Simulation summary

According to DFT (r2SCAN), Ca2C2Te (R-3m) has an energy of formation of -0.7 eV/atom. According to HSEsol, Cs2AgSbCl6 double perovskite has an energy of formation of -1.4 eV/atom. At the DFT (r2SCAN) level, MgPd (P4/mmm) shows an energy of formation of -0.7 eV/atom. According to DFT (r2SCAN), La2CuSiN4 (P1) has an energy of formation of -1.1 eV/atom. At the DFT (r2SCAN) level, ZrTi2Fe (Cmcm) shows an energy of formation of 0.0 eV/atom. According to r²SCAN+D4, Sb4As2Te3 (R-3m) has an energy of formation of 0.0 eV/atom. According to DFT (r2SCAN), GaCl3 (R-3c) has an energy of formation of -1.2 eV/atom. In experiments on GaCl3 (phase not stated), the formation enthalpy is -524.7 kJ/mol (298 K). According to r²SCAN+U, TiNb2O5 (P-1) has an energy of formation of -2.9 eV/atom. At the DFT (r2SCAN) level, LaRhB (Cmmm) shows an energy of formation of -0.7 eV/atom. According to DFT (r2SCAN), L12 TiPd3 has an energy of formation of -0.6 eV/atom. Measurements on TiPd3 (P63/mmc) find a formation enthalpy of -260 kJ/mol. At the DFT (r2SCAN) level, LiAg2VO4 (P21/c) shows an energy of formation of -1.7 eV/atom. At the DFT (r2SCAN) level, ZrO2 (I4/mmm) shows an energy of formation of -3.6 eV/atom. Measurements on ZrO2 (phase not stated) find a formation enthalpy of -1100.8 kJ/mol (298 K). At the DFT (r2SCAN) level, FeRhAl2 (I4/mmm) shows an energy of formation of -0.7 eV/atom. According to DFT (r2SCAN), LuAl3O6 (P42/nmc) has an energy of formation of -3.4 eV/atom. At the DFT (r2SCAN) level, TiRu2O6 (P21/c) shows an energy of formation of -1.9 eV/atom. According to DFT (r2SCAN), MgTaO (C2/m) has an energy of formation of -1.9 eV/atom. At the DFT (r2SCAN) level, Hf2TiC3 (P-3m1) shows an energy of formation of -1.0 eV/atom. At the r²SCAN+U level, Zn2Ti2O5 (Pm) shows an energy of formation of -2.5 eV/atom. At the r²SCAN+U level, AlVBO5 (P21/c) shows an energy of formation of -2.8 eV/atom. At the DFT (r2SCAN) level, YIn3N4 (Pmn21) shows an energy of formation of -0.5 eV/atom. At the DFT (r2SCAN) level, VNiC (Cmcm) shows an energy of formation of 0.0 eV/atom. According to hybrid DFT (HSE06), SrLa2Re4O12 (Pmm2) has an energy of formation of -2.2 eV/atom. At the DFT (r2SCAN) level, Ti2W2C3 (R-3m) shows an energy of formation of -0.6 eV/atom. At the r²SCAN+U level, MgCoO3 (P-1) shows an energy of formation of -1.8 eV/atom.